{"compound": "K₂Be₂O₃", "space_group": "No. 166", "system": "gap: G0W0", "method": "the Bethe-Salpeter equation (on r2SCAN's bands)", "S1 exciton binding energy (BSE) [eV]": 0.813, "energy difference ΔE between the first non-dark singlet state and the lowest singlet state [meV]": 813, "singlet–triplet energy gap ΔEST [meV]": 57.6}
{"compound": "KLiTe", "space_group": "No. 129", "method": "the Bethe-Salpeter equation (on r2SCAN's bands)", "S1 exciton binding energy (BSE) [eV]": 0.261, "E(first bright exciton) − E(S1) [meV]": 0.000}
{"compound": "ScPS₄", "space_group": "No. 2", "method": "the Bethe-Salpeter equation (on r2SCAN's bands)", "S1 exciton binding energy (BSE) [eV]": 0.480, "singlet–triplet energy gap ΔEST [meV]": 82.2}
{"compound": "YHfO₂N", "space_group": "No. 160", "method": "the Bethe-Salpeter equation (on r2SCAN's bands)", "S1 exciton binding energy (BSE) [eV]": 0.494, "E(first bright exciton) − E(S1) [meV]": 433, "singlet–triplet energy gap ΔEST [meV]": 33.7}
{"compound": "α-Al2O3", "space_group": "R-3c", "method": "the Bethe-Salpeter equation (on r2SCAN's bands)", "S1 exciton binding energy (BSE) [eV]": 0.512, "E(first bright exciton) − E(S1) [meV]": 0.000, "total oscillator strength of the lowest bright exciton [per nm³]": 2.20, "lowest bright exciton oscillator strength for optimally polarised light [per nm³]": 6.6, "observed": "exciton binding = 0.13 eV (from a model of the critical points, by vacuum ultraviolet spectroscopy)"}
{"compound": "CuPO₂F₂", "space_group": "No. 12", "method": "the Bethe-Salpeter equation (on r2SCAN's bands)", "S1 exciton binding energy (BSE) [eV]": 1.840, "singlet–triplet energy gap ΔEST [meV]": 1281.0}
{"compound": "Sr₂PbO₃", "space_group": "No. 8", "method": "the Bethe-Salpeter equation (on r2SCAN's bands)", "S1 exciton binding energy (BSE) [eV]": 0.525, "E(first bright exciton) − E(S1) [meV]": 0.000, "total oscillator strength of the lowest bright exciton [per nm³]": 1.31, "lowest bright exciton oscillator strength for optimally polarised light [per nm³]": 3.9, "singlet–triplet energy gap ΔEST [meV]": 224.8}
{"compound": "β-LiGaO₂", "method": "the Bethe-Salpeter equation (on r2SCAN's bands)", "S1 exciton binding energy (BSE) [eV]": 0.518, "E(first bright exciton) − E(S1) [meV]": 0.000, "energy difference ΔE between the first non-dark singlet state and the lowest singlet state [meV]": 0.000, "total oscillator strength of the lowest bright exciton [per nm³]": 1.35, "lowest bright exciton oscillator strength for optimally polarised light [per nm³]": 4.1, "singlet–triplet energy gap ΔEST [meV]": 118.8}
{"compound": "CdTi(BO₃)₂", "space_group": "No. 148", "system": "gap: G0W0", "method": "the Bethe-Salpeter equation (on r2SCAN's bands)", "S1 exciton binding energy (BSE) [eV]": 0.886, "E(first bright exciton) − E(S1) [meV]": 15, "energy difference ΔE between the first non-dark singlet state and the lowest singlet state [meV]": 15, "singlet–triplet energy gap ΔEST [meV]": 204.8}
{"compound": "Cs2TiSe3", "space_group": "Cmcm", "method": "the Bethe-Salpeter equation (on r2SCAN's bands)", "S1 exciton binding energy (BSE) [eV]": 0.520, "E(first bright exciton) − E(S1) [meV]": 27, "energy difference ΔE between the first non-dark singlet state and the lowest singlet state [meV]": 27, "total oscillator strength of the lowest bright exciton [per nm³]": 1.11, "lowest bright exciton oscillator strength for optimally polarised light [per nm³]": 3.3}
{"compound": "KBH4", "space_group": "P42/nmc", "system": "gap: G0W0", "method": "the Bethe-Salpeter equation (on r2SCAN's bands)", "S1 exciton binding energy (BSE) [eV]": 1.485, "E(first bright exciton) − E(S1) [meV]": 104, "energy difference ΔE between the first non-dark singlet state and the lowest singlet state [meV]": 104, "total oscillator strength of the lowest bright exciton [per nm³]": 2.68, "lowest bright exciton oscillator strength for optimally polarised light [per nm³]": 4.0, "singlet–triplet energy gap ΔEST [meV]": 461.1}
{"compound": "NZP-type KZr₂(AsO₄)₃", "system": "gap: G0W0", "method": "the Bethe-Salpeter equation (on r2SCAN's bands)", "S1 exciton binding energy (BSE) [eV]": 1.407, "E(first bright exciton) − E(S1) [meV]": 272, "energy difference ΔE between the first non-dark singlet state and the lowest singlet state [meV]": 272, "total oscillator strength of the lowest bright exciton [per nm³]": 0.18, "lowest bright exciton oscillator strength for optimally polarised light [per nm³]": 0.3}
{"compound": "Sn₂(SO₄)F₂", "space_group": "No. 3", "method": "the Bethe-Salpeter equation (on r2SCAN's bands)", "S1 exciton binding energy (BSE) [eV]": 0.589, "E(first bright exciton) − E(S1) [meV]": 0.000, "energy difference ΔE between the first non-dark singlet state and the lowest singlet state [meV]": 0.000, "total oscillator strength of the lowest bright exciton [per nm³]": 3.48, "lowest bright exciton oscillator strength for optimally polarised light [per nm³]": 10.5, "singlet–triplet energy gap ΔEST [meV]": 669.5}
{"compound": "Cs₂CaOsH₆", "space_group": "No. 225", "method": "the Bethe-Salpeter equation (on r2SCAN's bands)", "S1 exciton binding energy (BSE) [eV]": 0.823, "E(first bright exciton) − E(S1) [meV]": 547, "singlet–triplet energy gap ΔEST [meV]": 198.7}
{"compound": "beta-SrCN₂", "space_group": "No. 166", "method": "the Bethe-Salpeter equation (on r2SCAN's bands)", "S1 exciton binding energy (BSE) [eV]": 1.410, "E(first bright exciton) − E(S1) [meV]": 225, "total oscillator strength of the lowest bright exciton [per nm³]": 0.14, "lowest bright exciton oscillator strength for optimally polarised light [per nm³]": 0.2, "singlet–triplet energy gap ΔEST [meV]": 642.9}
{"compound": "Ca(OH)₂-II", "method": "the Bethe-Salpeter equation (on r2SCAN's bands)", "S1 exciton binding energy (BSE) [eV]": 0.732, "E(first bright exciton) − E(S1) [meV]": 0.000, "energy difference ΔE between the first non-dark singlet state and the lowest singlet state [meV]": 0.000, "total oscillator strength of the lowest bright exciton [per nm³]": 1.24, "lowest bright exciton oscillator strength for optimally polarised light [per nm³]": 3.7, "singlet–triplet energy gap ΔEST [meV]": 145.1}
{"compound": "Li₁₃(PNO₃)(PO₄)₃", "space_group": "No. 6", "system": "gap: G0W0", "method": "the Bethe-Salpeter equation (on r2SCAN's bands)", "S1 exciton binding energy (BSE) [eV]": 0.893, "energy difference ΔE between the first non-dark singlet state and the lowest singlet state [meV]": 0.000, "singlet–triplet energy gap ΔEST [meV]": 40.6}
{"compound": "CHF", "space_group": "No. 38", "method": "the Bethe-Salpeter equation (on r2SCAN's bands)", "S1 exciton binding energy (BSE) [eV]": 1.634, "E(first bright exciton) − E(S1) [meV]": 0.000, "total oscillator strength of the lowest bright exciton [per nm³]": 1.73, "singlet–triplet energy gap ΔEST [meV]": 269.2}
{"compound": "Ge2ICl7", "space_group": "Cm", "method": "the Bethe-Salpeter equation (on r2SCAN's bands)", "S1 exciton binding energy (BSE) [eV]": 2.022, "E(first bright exciton) − E(S1) [meV]": 1134, "total oscillator strength of the lowest bright exciton [per nm³]": 0.12, "lowest bright exciton oscillator strength for optimally polarised light [per nm³]": 0.4, "singlet–triplet energy gap ΔEST [meV]": 473.8}
{"compound": "CaSiN₂", "space_group": "No. 9", "system": "gap: G0W0", "method": "the Bethe-Salpeter equation (on r2SCAN's bands)", "S1 exciton binding energy (BSE) [eV]": 0.592, "E(first bright exciton) − E(S1) [meV]": 54, "energy difference ΔE between the first non-dark singlet state and the lowest singlet state [meV]": 0.000, "total oscillator strength of the lowest bright exciton [per nm³]": 0.68, "lowest bright exciton oscillator strength for optimally polarised light [per nm³]": 2.0, "singlet–triplet energy gap ΔEST [meV]": 115.4}
{"compound": "NH4Cl3", "space_group": "R3m", "method": "the Bethe-Salpeter equation (on r2SCAN's bands)", "S1 exciton binding energy (BSE) [eV]": 2.512, "E(first bright exciton) − E(S1) [meV]": 1592, "energy difference ΔE between the first non-dark singlet state and the lowest singlet state [meV]": 1492, "singlet–triplet energy gap ΔEST [meV]": 710.5}
{"compound": "MgWO₄", "space_group": "No. 12", "system": "gap: G0W0", "method": "the Bethe-Salpeter equation (on r2SCAN's bands)", "S1 exciton binding energy (BSE) [eV]": 2.240, "E(first bright exciton) − E(S1) [meV]": 555, "energy difference ΔE between the first non-dark singlet state and the lowest singlet state [meV]": 184, "total oscillator strength of the lowest bright exciton [per nm³]": 0.19, "lowest bright exciton oscillator strength for optimally polarised light [per nm³]": 0.6, "singlet–triplet energy gap ΔEST [meV]": 572.2}
{"compound": "Ca₂NF", "space_group": "No. 141", "method": "the Bethe-Salpeter equation (on r2SCAN's bands)", "S1 exciton binding energy (BSE) [eV]": 0.372}
{"compound": "Sn₂(BF₄)IF₂", "space_group": "No. 1", "method": "the Bethe-Salpeter equation (on r2SCAN's bands)", "S1 exciton binding energy (BSE) [eV]": 1.065, "E(first bright exciton) − E(S1) [meV]": 0.000, "total oscillator strength of the lowest bright exciton [per nm³]": 7.68, "lowest bright exciton oscillator strength for optimally polarised light [per nm³]": 23.0, "singlet–triplet energy gap ΔEST [meV]": 462.9}